- ferroelectric sodium nitrite: PET-OMAD-S (machine-learned potential) volume 13 Å³ per atom [measured: volume 13.83 Å³/atom (diffraction)]
- La4Zr3O12 in R-3, +0.5% biaxial strain in the (0001) plane: PBEsol volume 14 Å³ per atom